Calculated properties

| Crystal | Symmetry | Theory | Result | lab value |
|---|---|---|---|---|
| orthorhombic Co2FeY2 (001) surface | #71 | DFT-r2SCAN | surface energy σ 1.23 J m⁻² | - |
| monoclinic Fe2Se4V | #12 | DFT-r2SCAN | maximum on-site magnetic moment 3.22 μ_B; saturation magnetisation μ_0M_s 0.00 T; magnitude of the spin polarisation of the Fermi-level density of states 0.00 %; ferromagnetic stabilization energy relative to the lowest competing magnetic order -56 meV per magnetic atom | - |
| orthorhombic AlBaInTe4 | #23 | DFT-r2SCAN | calculated density 5.02 g/cc; signed distance to the hull of all other phases (positive above) 15 meV atom⁻¹; atomisation energy per atom 3.46 eV/atom | - |
| cubic BaFeO3 | - | DFT-r2SCAN | maximum on-site magnetic moment 3.29 μ_B; saturation magnetisation μ_0M_s 0.76 T; magnitude of the spin polarisation of the Fermi-level density of states 98 %; ferromagnetic stabilization energy relative to the lowest competing magnetic order 14 meV per magnetic atom | saturation moment per atom = 0.7 μB (cubic perovskite, powder, in a saturating field, magnetisation) |